DFT results

According to GFN1-xTB (tight binding), MoZrSe4 (space group P-6m2) (-1% biaxial strain in the (0001) plane) (remark: doubtful: it relaxed to a cell whose proportions differ from the given one's by over 8%; without LO-TO splitting) has a highest Γ-point phonon frequency of 273 cm⁻¹.

According to r2SCAN, InSe (space group I4/mcm, No. 140) (in the unit cell of InTe) (remark: without LO-TO splitting) has a highest Γ-point phonon frequency of 214 cm⁻¹. Experiment gives unstrained InSe (gamma (layered), R3m) a highest zone-centre phonon of 227 cm⁻¹ (Raman).